{"compound": "GeBiSbTe4", "system": "nanosheet", "method": "PBE", "remark": "doubtful", "IP [eV]": 5.10}
{"compound": "Hf2TiCN2", "space_group": "P3m1, trigonal", "system": "Se_C defect, substitution level 1/4", "method": "r2SCAN+rVV10", "DOS within ~0.4 eV of E_F [states/eV per atom]": 0.288}
{"compound": "AgHgAsS3", "space_group": "Cc, monoclinic", "method": "r2SCAN", "lattice parameter a [angstrom]": 6.698, "b lattice parameter [angstrom]": 11.34, "lattice parameter c [angstrom]": 7.845, "volumetric mass density [g/cm3]": 5.849, "mean distance to the closest neighbouring atom [angstrom]": 2.343, "cell angle beta (conventional cell) [degrees]": 114.0, "experiment": "a = 6.643, c = 7.732 Å (X-ray diffraction, on the paper's own axes), density = 6.15 g/cm³ (laffittite, calculated from lattice parameters, X-ray)"}
{"compound": "WC-type NbN", "space_group": "P-6m2, hexagonal", "method": "PBE", "average volume per atom [A^3/atom]": 11.1, "experiment": "volume = 10.44 Å³/atom (diffraction)"}
{"compound": "Zn12SeSTe10", "space_group": "P1, triclinic", "method": "PBEsol", "average volume per atom [A^3/atom]": 26.6}
{"compound": "SrFe2As2(101)", "space_group": "I4/mmm, tetragonal", "system": "3.8 Å thin film", "method": "r2SCAN", "remark": "doubtful", "electron affinity (EA) [eV]": 4.25}
{"compound": "TiPdGe", "space_group": "P-62m, hexagonal", "system": "Sn_Ge defect (next to 6 Pd and 3 Ti), substitution level 1/9", "method": "r2SCAN", "substitution energy E_sub [eV]": 0.83}
{"compound": "willemite-II Si3N4", "system": "neutral V_Si defect, Si-rich case, periodic cell with 28 atoms", "method": "PBEsol", "defect formation enthalpy ΔH_f [eV]": 10.82}
{"compound": "Al4GaP4Sb", "space_group": "Cm, monoclinic", "method": "PET-MAD-S 1.6 (machine-learned potential)", "formation energy [eV per atom]": -0.55}
{"compound": "HfSnSi2O8", "space_group": "Immm, orthorhombic", "method": "MACE-MPA-0 (machine-learned potential)", "formation energy [eV per atom]": -2.63}
{"compound": "Li3Au(110)", "space_group": "Fm-3m, cubic", "system": "13.2 Å thin film", "method": "PBEsol", "surface energy σ [J/m2]": 0.69}
{"compound": "CdSnSb2", "system": "(11-20) surface slab, film thickness ~7 Å, plane indexed on the ordered lattice", "method": "PBE", "remark": "doubtful: the k-mesh, or the interpolation on it, may be too coarse", "DOS within ~0.2 eV of E_F [states/eV per atom]": 0.547}
{"compound": "α-SnO", "space_group": "P4/nmm", "system": "sheet, 5 layers", "method": "rev-vdW-DF2", "IP [eV]": 4.41, "experiment": "SnO (P4/nmm): ionisation energy = 4.65 eV (film, p-type, measured in air, photoelectron spectroscopy in air)"}
{"compound": "VPt3", "space_group": "Pm-3m", "method": "r2SCAN", "DOS within ~0.4 eV of E_F [states/eV per atom]": 0.880, "spin polarization P close to the Fermi level [%]": 58.32, "highest spin moment of any atom [μB]": 1.714, "experiment": "VPt3 (phase not stated): ordered moment = 1 μB (for V, 1.7 K, atomically ordered)"}
{"compound": "Be", "space_group": "P63/mmc, hexagonal", "method": "r2SCAN", "average volume per atom [A^3/atom]": 7.9, "experiment": "volume = 8.11 Å³/atom (diffraction)"}
{"compound": "Hf3S2Se2Te2", "space_group": "C2/m", "system": "sheet, 1 layer", "method": "r2SCAN", "remark": "doubtful", "DOS within ~0.2 eV of E_F [states/eV per atom]": 0.091}
{"compound": "HfZrTiSe6", "space_group": "P312", "system": "sheet, 1 layer", "method": "LDA", "remark": "doubtful: it includes the strain energy of another functional's geometry", "formation energy [eV per atom]": -1.19}
{"compound": "NaC", "space_group": "I41/acd, tetragonal", "system": "Sr_Na defect, with 12.5% strontium", "method": "PBE+D3(BJ)", "theoretical widest DOS gap near the Fermi level E_F [eV]": 3.044, "theoretical electronic gap between occupied and empty levels [eV]": 0.000}
{"compound": "GeSi2N4", "space_group": "Pm", "system": "neutral Ge vacancy (site 2 of 2), 28-atom cell", "method": "PBE", "remark": "doubtful", "highest spin moment of any atom [μB]": 0.571}
{"compound": "ZrHfBrCl5", "space_group": "Cm", "method": "rev-vdW-DF2", "volumetric mass density [g/cm3]": 4.118, "mean distance to the closest neighbouring atom [angstrom]": 2.536, "lattice parameter a [angstrom]": 6.479, "b lattice parameter [angstrom]": 10.92, "lattice parameter c [angstrom]": 6.004, "cell angle beta (conventional cell) [degrees]": 90.24}
{"compound": "CuS2", "space_group": "Pa-3, cubic", "method": "r2SCAN+D3(BJ)", "DOS within ~0.4 eV of E_F [states/eV per atom]": 0.454}
{"compound": "HfO2", "space_group": "P42/nmc", "system": "(100) surface, 9.0 Å film", "method": "WC", "electron affinity (EA) [eV]": 1.80, "experiment": "HfO2 (phase not stated): electron affinity = 2.7 eV"}
{"compound": "Li2TaNbO6", "space_group": "R3, rhombohedral", "system": "Mn_Li defect (site 1 of 2), substitution level 1/8", "method": "PBE", "remark": "doubtful: the moment doesn't fit the electron count, so bands are partly filled on this k-mesh", "cell spin magnetic moment [μB]": 4.867, "highest spin moment of any atom [μB]": 4.354}
{"compound": "CoPd", "space_group": "Pmmn", "system": "(100) surface, 7.9 Å film", "method": "LDA", "magnetic moment [μB per atom]": 1.12}
{"compound": "TiNbSi4(110)", "space_group": "F222, orthorhombic", "system": "6.2 Å thin film", "method": "PBEsol", "mean distance to the closest neighbouring atom [angstrom]": 2.440, "film thickness t from the outermost nuclear positions [angstrom]": 5.553, "smallest interatomic separation [angstrom]": 2.368}
{"compound": "Pb4SnS3Te2", "space_group": "I4mm", "system": "(010) surface, 9.3 Å film", "method": "r2SCAN+rVV10", "remark": "doubtful: it includes the strain energy of another functional's geometry", "surface energy σ [J/m2]": 0.30}
{"compound": "Au3Ag3In2", "space_group": "P2", "system": "neutral In vacancy, 32-atom cell, from the pure elements", "method": "PBEsol", "defect formation enthalpy ΔH_f [eV]": 0.26}
{"compound": "FeCoNi2B4", "space_group": "Pm, monoclinic", "method": "r2SCAN", "remark": "doubtful: the average over energy may be far from the value at the Fermi level itself, and can even change the other way", "DOS within ~0.4 eV of E_F [states/eV per atom]": 0.370}
{"compound": "Ti3Ta3Al2C4", "space_group": "P3m1, trigonal", "system": "Nb_Ti defect (site 3 of 3), substitution level 1/12", "method": "MACE-MPA-0 (machine-learned potential)", "substitution energy E_sub [eV]": 0.47}
{"compound": "PtSSe", "space_group": "P3m1, trigonal", "system": "N_S defect (site 4 of 4), with 8.33% nitrogen", "method": "r2SCAN+rVV10", "DOS within ~0.4 eV of E_F [states/eV per atom]": 0.132}
{"compound": "PtNiSi2(010)", "space_group": "Pmn21, orthorhombic", "system": "10.7 Å thin film", "method": "PBEsol", "DOS within ~0.2 eV of E_F [states/eV per atom]": 0.340}
{"compound": "CoNiSi2(100)", "space_group": "P21, monoclinic", "system": "13.2 Å thin film", "method": "PBEsol", "workfunction [eV]": 5.00}